{"formula": "TlSnPS₄", "sg": "Pna2₁", "xc": "r2SCAN+rVV10", "bulk modulus B [GPa]": 24}
{"formula": "nickel ruthenium arsenide NiRu₃As₄", "sg": "Pm", "xc": "DFT (r2SCAN)", "bulk modulus B [GPa]": 176}
{"formula": "MnUO4", "sg": "Imma", "xc": "r2SCAN+U", "bulk modulus B [GPa]": 91}
{"formula": "huntite-type lanthanum iron borate", "xc": "r2SCAN+U", "bulk modulus B [GPa]": 174}
{"formula": "molybdenum platinum silicide MoPt₂Si₃", "sg": "Pmc2₁", "xc": "DFT (r2SCAN)", "bulk modulus B [GPa]": 208}
{"formula": "niobium vanadium silicide NbVSi", "sg": "Pnma", "xc": "DFT (r2SCAN)", "bulk modulus B [GPa]": 207}
{"formula": "C₁₁H₁₁ClO₃", "sg": "P2₁", "xc": "r2SCAN+rVV10", "bulk modulus B [GPa]": 11}
{"formula": "LiMnO₄·3H₂O", "sg": "P6₃mc", "xc": "r2SCAN+rVV10", "bulk modulus B [GPa]": 28}
{"formula": "Sr2Mg2Zn15", "sg": "R-3m", "xc": "DFT (r2SCAN)", "bulk modulus B [GPa]": 66}
{"formula": "intermetallic CaRhAl", "sg": "Pnma", "xc": "DFT (r2SCAN)", "bulk modulus B [GPa]": 83}
{"formula": "intermetallic V₄MnRu₅", "sg": "P4/mmm", "xc": "DFT (r2SCAN)", "bulk modulus B [GPa]": 233}
{"formula": "yttrium rhodium platinum boride YRh₂PtB", "sg": "P4/mmm", "xc": "DFT (r2SCAN)", "bulk modulus B [GPa]": 198}
{"formula": "Y2Si", "sg": "P-62m", "xc": "DFT (r2SCAN)", "bulk modulus B [GPa]": 70}
{"formula": "Ti5Co6Al", "sg": "Immm", "xc": "DFT (r2SCAN)", "bulk modulus B [GPa]": 166}
{"formula": "indium sulfide", "sg": "C2/m", "xc": "DFT (r2SCAN)", "bulk modulus B [GPa]": 48, "experiment": "In2S3 (I41/amd): bulk modulus = 63 GPa (powder, high-pressure X-ray diffraction)"}
{"formula": "Sr2ScAg3Sn4", "sg": "P-4m2", "xc": "DFT (r2SCAN)", "bulk modulus B [GPa]": 57}